{"compound": "hexagonal Co₃Si", "space_group": "P6₃/mmc, no. 194", "system": "(0001) surface plane, 3.9 Å slab", "method": "PBEsol", "vacuum work function [eV]": 4.94}
{"compound": "cadmium germanium diphosphide chalcopyrite", "system": "(110) surface plane, 4.0 Å slab", "method": "HSE06@PBE", "calculated energy band gap [eV]": 1.87, "lab value": "bulk CdGeP2 (I-42d): band gap = 1.8 eV"}